First-principles data

Crystal  Symmetry  Case  lab value  Method  Remark  Result
Ag6InSn  P4/mmm  -  -  MACE-MPA-0 (machine-learned potential)  -  atomic volume 19.3 Å3/atom
Li2CdSnS4  #31  -  volume = 22.48 Å³/atom (296 K, diffraction)  PET-OMAD-S (machine-learned potential)  -  atomic volume 22.3 Å3/atom
ordered Cd0.75Zn0.25Cl2  #12  -  -  PBE+D3(BJ)  doubtful  hole effective mass mh* harmonically averaged over directions 1.641 m0
ordered Hf0.5Ti0.5N  #1  neutral Ti vacancy defect (v_Ti) (site 1 of 3), 24 atoms per supercell, pure elements as reference  -  r2SCAN  doubtful: it includes the strain energy of another functional's geometry  ΔEf 2.33 eV
Sn2F3I  #63  (110) surface, slab thickness = 4.1 Å  -  PBEsol+D3  -  electron affinity (EA) 2.79 eV
WSSe  #160  -  WSSe (alloy, P63/mmc): optical gap = 1.77 eV (1 layer, micro-photoluminescence peak)  revPBE  -  calculated direct band gap 1.807 eV
Ga2AlPAs2  #156  -  -  PBEsol  without LO-TO splitting  highest-frequency Γ mode without LO–TO splitting 411 cm⁻¹
TaNbP2O10  #99  -  -  MACE-MPA-0 (machine-learned potential)  -  transverse sound velocity vt of the polycrystalline aggregate 3.559 km/s; ΘD (elastic) 507.1 K